PBE+D3(BJ) run on trigonal Mo4SSe3Te4 in P3m1, No. 156, +1.6% biaxial strain in the (0001) plane finished: strain perpendicular to the (0001) plane = -0.661 %
r²SCAN run on Hf2Ti3N5 in C2/m, +2.25% uniaxial strain along [001], other dimensions held finished: average nearest-neighbor distance = 2.131 Å, minimum first-shell distance around Hf = 2.147 Å, longest Hf–X distance (X = first-shell neighbor) = 2.282 Å
GGA-PBEsol run on Ti2Te3S, sheet finished: average nearest-neighbor distance = 2.572 Å, geometric thickness (center to center of the outermost atoms) = 3.798 Å, unit cell dimension a = 3.397 Å, lattice parameter b = 6.270 Å, ⟨d_NN⟩ (Ti site, 6-fold coordination) = 2.683 Å
rigid-ion Morse (force field) run on hexagonal Ca5ZnO6 in P-6m2, No. 187 finished: atomic volume = 16.0 Å^3/atom
WC run on tetragonal LaYAl2O6 in I-42m, No. 121 (remark: doubtful: it includes the strain energy of another functional's geometry) finished: E_f = -3.37 eV atom⁻¹
GGA-PBE run on rhombohedral InBN2 in R3m, No. 160 (remark: without LO-TO splitting) finished: highest phonon wavenumber at q = 0 (without LO–TO splitting) = 1142 1/cm
GGA-PBEsol run on trigonal PbZnSeTe in P3m1, No. 156 finished: mass density = 6.312 g cm⁻³, average nearest-neighbor distance = 2.661 Å, unit cell dimension a = 4.107 Å, c lattice constant = 8.628 Å, ⟨d_NN⟩ (Pb site, 4-fold coordination) = 3.091 Å
LDA run on double perovskite Rb2AgSbCl6, -1.2% biaxial strain in the (111) plane finished: orientationally averaged effective hole mass (harmonic average) = 0.311 m₀, strain-induced change in total energy = 0.951 meV per atom, average of the two in-plane principal stresses (tension taken as positive) = -0.413 GPa
LDA run on tetragonal NaZn2Al2 in I4/mmm, No. 139 finished: DOS near E_F (about ±0.2 eV) = 0.372 states/eV per atom
PBE+U run on CsRb4Fe3O6 in I-42d finished: net spin moment = 0.21 μ_B/atom
GGA-PBE run on SnZnSSe, isolated sheet, on the lattice of SnCdSSe finished: calculated E_g^dir = 1.106 eV
r²SCAN run on hexagonal beryllium (Be) in P63/mmc, No. 194 finished: DOS near E_F (about ±0.2 eV) = 0.064 states/eV per atom, ΔE vs. BCC = -100.8 meV per atom
r2SCAN+rVV10 run on PbAs2S2Te2 in R-3m finished: frequency of the lowest Γ-point optical mode (negative values denote imaginary frequencies) = 30.27 1/cm
PBE0+D3(BJ)-ATM run on monoclinic HfSe2O6 in P21/c, No. 14 finished: calculated E_g^dir = 6.482 eV
revPBE run on O3-NaVS2 (remark: not the ground state) finished: DOS near E_F (about ±0.2 eV) = 1.091 states/eV per atom, average electron speed at the Fermi level = 0.738 10⁵ m/s, spin polarization near E_F = 100 %, maximum atom-resolved spin moment = 2.078 Bohr magnetons
r²SCAN run on rhombohedral Al4HfZrC5 in R3m, No. 160, -0.75% biaxial strain in the (0001) plane finished: unit cell dimension a = 3.303 Å, c lattice constant = 41.01 Å, mass density = 5.628 g cm⁻³, average nearest-neighbor distance = 2.075 Å, minimum first-shell distance around Hf = 2.321 Å, longest Hf–X distance (X = first-shell neighbor) = 2.351 Å
r²SCAN run on BaTiTe3 in P63/mmc, -1% biaxial strain in the (0001) plane finished: strain perpendicular to the (0001) plane = 0.646 %
r²SCAN run on trigonal ordered Si0.5Ge0.25Sn0.25 in P3m1, No. 156, +3% biaxial strain in the (0001) plane finished: frequency of the lowest Γ-point optical mode (negative values denote imaginary frequencies) = 62.54 1/cm
GGA-PBEsol run on bcc metallic silver finished: atomic volume = 17.0 Å^3/atom [measured: Ag (Fm-3m): volume = 17.05 Å³/atom (293 K, diffraction)]
GGA-PBE run on wurtzite HgS in P63mc (remark: without LO-TO splitting) finished: highest phonon wavenumber at q = 0 (without LO–TO splitting) = 264 1/cm [measured: HgS (P3121): highest zone-centre phonon = 342 cm⁻¹ (Raman and infrared spectroscopy)]
GGA-PBEsol run on Mo3P in I-42m finished: DOS near E_F (about ±0.4 eV) = 0.684 states/eV per atom
PET-OMAD-S (machine-learned potential) run on tetragonal NaYBi6 in P4/mmm, No. 123, -2% biaxial strain in the (001) plane finished: strain-induced change in total energy = 2.707 meV per atom, average of the two in-plane principal stresses (tension taken as positive) = -0.746 GPa
PET-OMAD-S (machine-learned potential) run on monoclinic SnSi5C2Ge4 in Pm, No. 6 finished: bulk modulus B_0 = 75 GPa
PW91 run on tetragonal WTiO4 in I-4m2, No. 119, at 5 GPa finished: DOS near E_F (about ±0.2 eV) = 0.280 states/eV per atom
PET-OMAD-S (machine-learned potential) run on Al4AsSb3 in I-42m finished: bulk modulus B_0 = 54 GPa
PBE0@PBE run on tetragonal tantalum(V) oxide (Ta2O5) in I4/mmm, No. 139 finished: calculated E_g^dir = 4.122 eV [measured: Ta2O5 (Amm2): band gap = 4.0 eV (powder, diffuse reflectance)]
GGA-PBEsol run on orthorhombic TiGeO4 in Cmmm, No. 65, at 2.5 GPa finished: frequency of the lowest Γ-point optical mode (negative values denote imaginary frequencies) = 122.9 1/cm
r2SCAN+rVV10 run on CdI2-type platinic oxide finished: frequency of the lowest Γ-point optical mode (negative values denote imaginary frequencies) = 521.8 1/cm
GGA-PBEsol run on monoclinic CoNiCuAl3 in Pm, No. 6, -2.25% biaxial strain in the (010) plane finished: atomic volume = 11.8 Å^3/atom
GGA-PBEsol run on orthorhombic zirconium orthogermanate (ZrGeO4) in Cmmm, No. 65, +3% uniaxial strain along [100] (remark: without LO-TO splitting) finished: highest phonon wavenumber at q = 0 (without LO–TO splitting) = 762 1/cm [measured: unstrained ZrGeO4 (I41/a): highest zone-centre phonon = 802 cm⁻¹ (powder, Raman spectroscopy)]
GGA-PBE run on CdHgS2 in Pmm2 finished: atomic volume = 26.6 Å^3/atom
GGA-PBEsol run on hexagonal Hf3P2S3 in P-62m, No. 189, -1.5% biaxial strain in the (0001) plane finished: DOS near E_F (about ±0.2 eV) = 0.174 states/eV per atom